Formula; Symmetry; Case; Functional; Result; measured
trigonal Ba2HfZrTe6; #164; -; GGA-PBE; "lattice constant a 7.807 Å; lattice constant c 6.638 Å; density 6.208 g/cm³; mean distance to the nearest neighbour 3.092 Å; shortest distance from Ba to its first shell of neighbours 3.895 Å; longest distance from Ba to its first shell of neighbours 3.993 Å"; -
Li2TaNbO6; R3; -; SevenNet-0 (machine-learned potential); volume 11 Å³/atom; -
InGa3O6; Cm; -0.8% biaxial strain in the (100) plane; CHGNet 0.3.0 (machine-learned potential); volume 12 Å³/atom; -
defect chalcopyrite ZnGa2S4; #82; biaxially strained by +2% in the (001) plane; SCAN; hole mass (harmonic mean over directions) 0.504 m_e; -
rhombohedral Sn2Si3C5; #160; -; MACE-MPA-0 (machine-learned potential); volume 13 Å³/atom; -
Ni3Cu3Sn2; R-3m; -; optB88-vdW; density of states within about 0.2 eV of the Fermi level 0.451 states/eV per atom; -
pyrite FeSe2; -; -; MACE-MPA-0 (machine-learned potential); lowest optical phonon at the zone centre (negative if imaginary) 122.8 cm⁻¹; -
orthorhombic In2Ga3P2As3; #44; -; MS2; computed smallest direct gap 0.482 eV; -
monoclinic Na2H2OS; #6; -0.8% strain applied along the [001] axis; LDA; "lattice constant a 3.484 Å; lattice constant b 3.801 Å; lattice constant c 5.928 Å; density 2.059 g/cm³; mean distance to the nearest neighbour 1.543 Å; shortest distance from O to its first shell of neighbours 0.978 Å"; -
cubic Te; #221; -; PBE+D3(BJ); density of states within about 0.4 eV of the Fermi level 0.554 states/eV per atom; -
orthorhombic MnFe2CoPt8; #25; -; GGA-PBE; net moment 1.2 μB/atom; -
hexagonal AlPO4; #186; -; GGA-PBEsol; volume 18 Å³/atom; AlPO4 (P3221): volume = 12.88 Å³/atom (298 K, diffraction)